Computed values

We ran PBEsol on Ni2PtSi6 [P-3m1, trigonal] (remark: doubtful: it includes the strain energy of another functional's geometry) and found that its heat of formation is -0.41 eV atom⁻¹.
We ran r2SCAN on SnZr3O8 [I-42m, tetragonal] and found that its heat of formation is -3.22 eV atom⁻¹.
When WMo2TiGe8 [Pm, monoclinic] is calculated with PBE+rVV10L (remark: doubtful: it includes the strain energy of another functional's geometry), the heat of formation is -0.18 eV atom⁻¹.
We ran PET-OMat-S (machine-learned potential) on Hf8C5N [C222, orthorhombic] and found that its heat of formation is -0.99 eV atom⁻¹.
We ran PBEsol on ordered In0.5Ga0.5S [Pmn21, orthorhombic] and found that its heat of formation is -0.56 eV atom⁻¹.
We ran PBEsol on PbSnHf2Si4O16 [Imm2, orthorhombic] (remark: doubtful: it includes the strain energy of another functional's geometry) and found that its heat of formation is -2.47 eV atom⁻¹.
We ran PET-OMat-S+D3(BJ) (machine-learned potential) on a two-dimensional crystal of WSSe [Cm, monoclinic] (layer count 1) and found that its heat of formation is -0.65 eV atom⁻¹.
When Ir3Y5 [P4/ncc, tetragonal] is calculated with PBE, the heat of formation is -0.79 eV atom⁻¹.
When chalcopyrite ZnGeP2 is calculated with LDA, the heat of formation is -0.23 eV atom⁻¹. Experimentally, it has a formation enthalpy of -96.7 kJ/mol, or -0.251 eV/atom.
We ran PET-OMat-S+D3(BJ) (machine-learned potential) on Cd8ZnHg3S2Se10 [P1] and found that its heat of formation is -0.47 eV atom⁻¹.
When beta-Si3N4 [P63/m, hexagonal] is calculated with PBEsol (remark: doubtful: it includes the strain energy of another functional's geometry), the heat of formation is -1.36 eV atom⁻¹. Experiment gives it a formation enthalpy of -828 kJ/mol (powder, 298.15 K, fluorine combustion calorimetry).
We ran optB88-vdW on SnZnCdO4 [Imma, orthorhombic] and found that its heat of formation is -1.68 eV atom⁻¹.
We ran PET-OMat-S (machine-learned potential) on vacancy-ordered double perovskite SnRb2Cl6 and found that its heat of formation is -1.68 eV atom⁻¹. Measurements on it find a formation enthalpy of -1529 kJ/mol (powder, 298 K, solution calorimetry).
We ran PBE on Zr2Hf5N7 [C2/m, monoclinic] and found that its heat of formation is -1.76 eV atom⁻¹.
When Ta2PdSe6 [C2/m] is calculated with rev-vdW-DF2, the heat of formation is -0.68 eV atom⁻¹.
We ran PBEsol on ZnCs2S2O6 [R-3m, rhombohedral] and found that its heat of formation is -1.61 eV atom⁻¹.
When a two-dimensional crystal of 1T-TiSe2 (layer count 1) is calculated with LDA, the heat of formation is -1.09 eV atom⁻¹.
We ran PBE+D3(BJ) on Sn2HfS5Se [Cm, monoclinic] and found that its heat of formation is -0.83 eV atom⁻¹.
We ran r2SCAN on Sc2O3 [P-3m1, trigonal] and found that its heat of formation is -3.75 eV atom⁻¹. As measured, Sc2O3 (Ia-3) has a formation enthalpy of -1908.7 kJ/mol (298 K).
When Sr3AsBr3 [Pm-3m, cubic] is calculated with LAK, the heat of formation is -2.17 eV atom⁻¹.
We ran PBEsol on NaGeNO [Pca21] and found that its heat of formation is -1.09 eV atom⁻¹.
We ran r²SCAN+D3(BJ) on β-LiAl [Fd-3m] and found that its heat of formation is -0.21 eV atom⁻¹. Experiment gives it a formation enthalpy of -48.6 kJ/mol (experimental value quoted from Barin's thermochemical tables).
When Ru2TaTi [P4/mmm, tetragonal] is calculated with PET-MAD-S 1.6 (machine-learned potential), the heat of formation is -0.62 eV atom⁻¹.
When TiSnS2Se2 [P2/m] is calculated with LDA, the heat of formation is -0.79 eV atom⁻¹.